Computed values

formula	symmetry	method	result	observed
Ca2PoTe	P4/mmm	r2SCAN	highest Gamma-point phonon wavenumber of the calculated cell 164.9 cm-1; formation energy referenced to the Fm-3m phases of CaPo and CaTe 5.534 meV atom⁻¹	-
NbTaBa3O8	R3m	r2SCAN	highest Gamma-point phonon wavenumber of the calculated cell 878.0 cm-1	-
B2 NiAl	Pm-3m	PBEsol	highest Gamma-point phonon wavenumber of the calculated cell 360.4 cm-1; Hill-averaged Poisson ratio 0.299; longitudinal wave velocity of the polycrystalline aggregate 6.808 km s⁻¹; polycrystalline transverse sound velocity 3.647 km s⁻¹; θD from the mean sound velocity 533.8 K	Poisson's ratio 0.313 (polycrystal, 295 K)
Sn4SrSe3S2	Immm	r2SCAN	highest Gamma-point phonon wavenumber of the calculated cell 224.6 cm-1	-
Zn4Se2STe	Pm	r²SCAN+rVV10	highest Gamma-point phonon wavenumber of the calculated cell 291.6 cm-1; formation energy referenced to the Pmm2 phases of Zn4Se3Te and Zn4S3Te 2.568 meV atom⁻¹	-
HgTl2ClF	I-4m2	PBEsol	highest Gamma-point phonon wavenumber of the calculated cell 206.5 cm-1	-
Bi2SnGaZnSb	Imm2	PET-OMat-S (machine-learned potential)	highest Gamma-point phonon wavenumber of the calculated cell 184.0 cm-1; formation energy referenced to the Imm2 phases of ZnGaSnSb3 and ZnGaSnBi3 -2.755 meV atom⁻¹	-
ThAgLiRb2O4	Cm	HSE06	highest Gamma-point phonon wavenumber of the calculated cell 616.1 cm-1	-